[GGA-PBEsol] γ-Si3N4 (Fd-3m), Rh substituting for Si (4-fold site), 4.17% Rh: calculated maximum bandgap in the neighbourhood of the Fermi energy = 1.708 eV, calculated E_gap (HOMO-LUMO) = 0.000 eV [experiment: undoped Si3N4 (cubic spinel, Fd-3m): band gap = 4.8 eV (powder, soft X-ray absorption and emission spectroscopy)]
[N12-SX] SbAlTe3 (P-1): calculated maximum bandgap in the neighbourhood of the Fermi energy = 0.386 eV, calculated E_gap (HOMO-LUMO) = 0.386 eV
[r²SCAN+rVV10] CuC4N2H4Cl2, neutral V_Cl center in a sheet, calculated in a cell of 26 atoms: calculated maximum bandgap in the neighbourhood of the Fermi energy = 0.501 eV, calculated E_gap (HOMO-LUMO) = 0.183 eV
[B3PW91] Se2S (P21), neutral S-on-Se antisite (site 1 of 2), 48-atom cell: calculated maximum bandgap in the neighbourhood of the Fermi energy = 2.626 eV, calculated E_gap (HOMO-LUMO) = 2.626 eV
[HSE] lithium molybdenum sulfide (LiMoS2) (P-1), Se_S center (site 3 of 4), substituted fraction x = 1/24 (remark: doubtful: the cell isn't fully relaxed): calculated maximum bandgap in the neighbourhood of the Fermi energy = 1.580 eV, calculated E_gap (HOMO-LUMO) = 1.580 eV
[r²SCAN] InAl9Ga2P6Sb6 (P1), intermediate pair configuration: calculated maximum bandgap in the neighbourhood of the Fermi energy = 0.838 eV, calculated E_gap (HOMO-LUMO) = 0.838 eV
[GGA-PBEsol] 2H-MoS2: calculated maximum bandgap in the neighbourhood of the Fermi energy = 0.875 eV, calculated E_gap (HOMO-LUMO) = 0.875 eV
[HSEsol] ScPS4, Sn_Sc center in a sheet, substituted fraction x = 1/6: calculated maximum bandgap in the neighbourhood of the Fermi energy = 1.321 eV, calculated E_gap (HOMO-LUMO) = 0.695 eV, net magnetic moment of the simulation cell (spin only) = 1 Bohr magnetons, maximum local spin moment = 0.262 Bohr magnetons